AlNbO3 (P21) was studied in r2SCAN, where its shear modulus equals 78 GPa and its Young's modulus equals 203 GPa.
Within r2SCAN, Ba2Zn(BO3)2 (R-3m) is found to have a volume per atom of 12.5 Å³ per atom. Measurements on Ba2Zn(BO3)2 (Pca21) find a volume of 15.12 Å³/atom (diffraction).
Within r2SCAN, Ta3PbC2S2 (P63/mmc) is found to have a shear modulus of 48 GPa and a Young's modulus of 128 GPa.
Within HSE06, BeZrN2 (P3m1) is found to have a calculated band gap E_g of 2.96 eV.
Fe6AlB6 (010) (Cmmm) was studied in RPBE (remark: on (010), nearest to Al), where its dissociation barrier of adsorbed H2O (RPBE) equals 0.31 eV and its transition-state energy E_TS for dissociative adsorption of H2O with the RPBE functional equals -0.01 eV.
Within HSE06, 51R-SiC (R3m) is found to have a calculated E_g^dir of 4.17 eV. As measured, SiC (3C, F-43m) has a smallest direct gap of 6.0 eV (298 K).
BeSb2O6 (110) (P42/mnm) was studied in r2SCAN, where its E_surf equals 1.14 J m-2.
Within r2SCAN, La4NiCd (111) (F-43m) (another cut, no spin) is found to have an E_surf of 0.93 J m-2.
Within the study of a defect (r²SCAN+rVV10, along one configuration coordinate), Ag on Cd's site in Mg2CdBeS4 (Pmn21) is found to have a RT width of the acceptor PL band of 0.36 eV and a HR factor of the defect of 7.7.
Within r2SCAN, a neutral vacancy on the germanium sublattice (VGe) in ordered Li2Ge0.5Si0.5O3 (Pmn21) (Ge-rich) is found to have a formation enthalpy of 8.31 eV.
Within r2SCAN, BaOs2Si2 (I4/mmm) is found to have a calculated band gap E_g of 0.00 eV.
Within r2SCAN, CsSr3Nb8O16 (P-1) is found to have an elongation of the Wulff shape of 1.06, a degree of flatness of the equilibrium particle shape of 3.67, a dominant facet family's share of the equilibrium crystal shape (ECS) area of 67 %, an area-averaged γ of the equilibrium crystal shape (ECS) of 0.74 J m-2, a formation energy at a particle size of 5 nm of -2.697 eV/atom and a Wulff crystal sphericity of 0.67.
Within r2SCAN, Co2WN3 (051) (Imm2) is found to have an E_surf of 1.29 J m-2.
GaSiAs (Pmn21) was studied in r2SCAN, where its volume per atom equals 21.9 Å³ per atom.
Within r²SCAN+rVV10, KY2ThSb2Te2 (R-3m) is found to have an enthalpy of formation of -1.45 eV/atom.
Within HSE06, Zn3Ga4Al3Ge3N13 (C2221) is found to have a calculated band gap E_g of 3.51 eV.
Within r2SCAN, the (100) surface of Mo2MnSi2 (P4/mbm) is found to have an E_surf of 2.17 J m-2.
Within the study of doping limits (r²SCAN, against HSE06's band edges), aluminum antimonide (F-43m) is found to have a p-type doping limit relative to the valence band maximum of -0.58 eV and a CBM energy minus n-type Fermi-level pinning energy of -0.04 eV.
Sc2Hf5Nb3C10 (R-3m) was studied in r2SCAN, where its energy above the lowest-energy combination of other phases equals 3 meV atom⁻¹.
molybdenum diphosphide (Pm) was studied in PBEsol, where its magnetic moment per atom equals 0.00 Bohr magnetons per atom.
Al2V4O13 (P-1) was studied in r2SCAN, where its shear modulus equals 46 GPa and its Young's modulus equals 112 GPa.
Within r2SCAN, Ta24Os5Ir3 (Im-3) is found to have an enthalpy of formation of -0.44 eV/atom.
Mg2TiIr2 (I4/mmm) was studied in r2SCAN, where its compression modulus equals 113 GPa.
Within r2SCAN, InNb2CS2 (R-3m) is found to have a volume per atom of 17.9 Å³ per atom.
NbMoN3 (Cmcm) was studied in PBEsol, where its enthalpy of formation equals -0.63 eV/atom.
BaY4Ga5 (Pmma) was studied in r²SCAN+rVV10, where its density equals 5.39 g/cc, its energy above the lowest-energy combination of other phases equals 32 meV atom⁻¹, its energy of cohesion equals 4.16 eV/atom and its electronic DOS g(E_F) equals 0.55 per eV per atom.
La6Rh5 (P-31m) was studied in r2SCAN, where its enthalpy of formation equals -0.76 eV/atom.
Within r2SCAN, Ta4BeSi3As4 (P-4m2) is found to have a magnetic moment per atom of 0.00 Bohr magnetons per atom.
Li2CuVS4 (101) (I-42m) was studied in r2SCAN, where its E_surf equals 0.21 J m-2.
Within r2SCAN, Fe2PN3 (Cmc21) is found to have a calculated band gap E_g of 0.76 eV.
The (010) surface of NiPdP4 (P21/c) was studied in the study of adsorption in HSE06+D4 (starting from r²SCAN+rVV10's structures), where its HSE06-D4 adsorption energy of CO equals -0.43 eV.
Mg2Zn2Ti3O10 (C2/c) was studied in HSE06, where its enthalpy of formation equals -2.73 eV/atom.